orthorhombic N5Sc4Ta (Immm, no. 71) by r2SCAN → magnetic moment 0.0 μB/atom
ZrVO4 (P2/c) by PBEsol+DMFT at 600 K → minimum of the magnetic-ion character at the VBM and at the CBM (DMFT, 0 if gapless or if the gap is set by a wide band) 81 %
cubic CoFe4O8Zn (F-43m, no. 216) by HSE06 → theoretical band-gap energy 1.9 eV [expt.: CoFe4O8Zn (alloy, Fd-3m): band gap 1.31 eV (diffuse reflectance)]
trigonal Hf5K4O12 (P-3m1, no. 164) by HSE06 → theoretical band-gap energy 4.7 eV
monoclinic BiInS2 (P2_1/m, no. 11) by HSE06 (remark: without spin-orbit coupling) → theoretical band-gap energy 0.2 eV
tetragonal GaTi3Zn2 (P4/mmm, no. 123) by r2SCAN (remark: the magnetic order is undecided) → magnetic moment 0.0 μB/atom
CuAlSnSe4 (I-4) by the RPA on formation and cohesion (on r2SCAN's orbitals) → cohesive energy E_coh from ACFDT-RPA 3.42 eV atom⁻¹
LaNi2P2 (I4/mmm) by r2SCAN → magnetic moment 0.0 μB/atom
scheelite-type GeO4Zr by r2SCAN → ρ 6.02 g/cm^3, E_hull (compound itself excluded from the hull) -15 meV per atom, cohesive energy per atom 6.29 eV atom⁻¹
tetragonal CuHg3Pd4 (P4/mmm, no. 123) by r2SCAN → ρ 13.81 g/cm^3, E_hull (compound itself excluded from the hull) -3 meV per atom, cohesive energy per atom 2.91 eV atom⁻¹, N(E_F) 0.25 per eV per atom
CrVMoO7 (P-1) by HSE06 → Young's modulus E from the HSE06 hybrid functional 93 GPa, HSE06 shear modulus G 35 GPa, incompressibility 96.5 GPa
tetragonal Si3W5 by r2SCAN → V/N 14 Å3/atom
triclinic Fe3Mn4 (P1, no. 1) by r2SCAN → V/N 13 Å3/atom
Cd3Zn2TeSe4 (Imm2), (100) surface by r2SCAN+rVV10 → surface energy γ 0.4 J/m^2
cubic CaGdHg2 (Fm-3m, no. 225) by r2SCAN+rVV10 → E_form -0.6 eV atom⁻¹
rhombohedral Mn3NiZr2 (R-3m, no. 166) by r2SCAN → maximum local magnetic moment 3.23 μB, magnetization 0.90 T, unsigned degree of spin polarisation at E_F 14 %, energy gain of the FM state over the most stable alternative spin configuration 37 meV per magnetic atom
rhombohedral Ge3Rh2 (R-3c, no. 167), (01-12) facet by r2SCAN → workfunction 4.4 eV
ThCr2Si2-type As2BaCo2 (I4/mmm, no. 139) by r2SCAN → V/N 20 Å3/atom
Li4SnSe4 (Pnma) by r2SCAN+rVV10 → V/N 23 Å3/atom [expt.: volume 22.50 Å³/atom (173 K, diffraction)]
akdalaite (Al5HO8) by the RPA on the volume (on r2SCAN's orbitals) → V_RPA 8.53 Å3/atom
orthorhombic BrSbSe (Pnma, no. 62) by diffusion Monte Carlo on cohesion (with LDA's fixed nodes, against r2SCAN+rVV10) → DMC correction to E_coh -0.14 eV atom⁻¹
tetragonal CoSi3Sr (I4mm, no. 107) by r2SCAN → magnetic moment 0.0 μB/atom
rock-salt ClNa (Fm-3m, no. 225) by HSE06 → theoretical band-gap energy 6.5 eV [expt.: band gap 8.5 eV (ClNa structure, approximate value)]
rhombohedral B2H8Na3 (R-3m, no. 166) by r2SCAN+rVV10 → mean reaction energy for full H2 release 1.13 eV per molecule